Calculated properties

| Formula | Symmetry | Case | Theory | Result | measured |
|---|---|---|---|---|---|
| UO | Fm-3m | - | B3LYP | total magnetic moment per atom 1.33 μB/atom | - |
| ordered scheelite-type Bi3FeMo2O12 | - | - | PBE0 | volume 13.9 Å^3/atom | - |
| chalcopyrite CuGaSe2 | - | - | r2SCAN+D3 | effective isotropic shear modulus μ 32.5 GPa; polycrystalline Young's modulus E 84.8 GPa; ν_iso 0.307; elastic tensor component C11 99.8 GPa; elastic tensor component C12 59.2 GPa; elastic tensor component C13 60.0 GPa | - |
| cubic Sr2AlNbO6 | Fm-3m | - | B3LYP | ion-clamped dielectric constant 4.01 | - |
| CdCr2Se4 spinel | - | - | revPBE | elastic tensor component C33 83.1 GPa; elastic tensor component C44 32.1 GPa; elastic tensor component C66 32.1 GPa | - |
| monoclinic Cu2GeS3 | Cc | - | DFT-PBE | elastic tensor component C33 127 GPa; elastic tensor component C44 27.7 GPa; elastic tensor component C66 38.8 GPa | - |
| monoclinic Pb7O4(BO3)Br3 | C2/c | - | optB86b-vdW | volume 21.4 Å^3/atom | volume 21.17 Å³/atom (293 K, diffraction) |
| cubic ThO2 | - | on the r2SCAN structure | CAM-B3LYP | calculated band-gap energy 9.37 eV | band gap 5.4 eV (fluorite (cubic), single crystal, spectroscopic ellipsometry) |
| Cs2CuNbSe4 | Fddd | on the r2SCAN+rVV10 structure | G0W0@r2SCAN | calculated band-gap energy 2.85 eV | - |
| orthorhombic Al2SiO4(OH)2 | Pnma | - | B3LYP | compression modulus 155 GPa | - |
| orthorhombic Fe4O5 | Cmcm | - | DFT (r2SCAN) | unit cell dimension a 2.836 Å; lattice parameter b 9.856 Å; c 12.572 Å | a = 2.892, b = 9.798, c = 12.583 Å (Fe4O5-I, CaFe3O5-type orthorhombic, single crystal, 293 K, single-crystal XRD, on the paper's own axes) |
| CsCl-type CsBr | - | - | LAK | effective isotropic shear modulus μ 10.2 GPa; polycrystalline Young's modulus E 25.9 GPa; ν_iso 0.274; elastic tensor component C11 34.0 GPa; elastic tensor component C12 11.7 GPa; elastic tensor component C13 11.7 GPa | shear modulus 8.6 GPa, Young's modulus 22 GPa, Poisson's ratio 0.266 (CsCl structure, polycrystal, 298 K, Voigt-Reuss-Hill average of single-crystal constants, from single-crystal elastic constants), C11 30.7 GPa, C12 8.07 GPa (CsCl type, single crystal, 298 K, adiabatic) |
| orthorhombic La4FeSb2Se10 | Pbcm | on the r2SCAN+rVV10 structure | r2SCAN0 | calculated direct gap Eg^dir 2.61 eV | - |
| HoPO4 | I41/amd | - | HSE06+D3 | volume 11.6 Å^3/atom | volume 11.86 Å³/atom (diffraction) |
| wurtzite AlN | P63mc | - | B3LYP | static k value 8.2 | static permittivity 8.5 (2H) |
| uvarovite garnet Ca3Cr2Si3O12 | - | - | PBE0 | calculated direct gap Eg^dir 6.19 eV | - |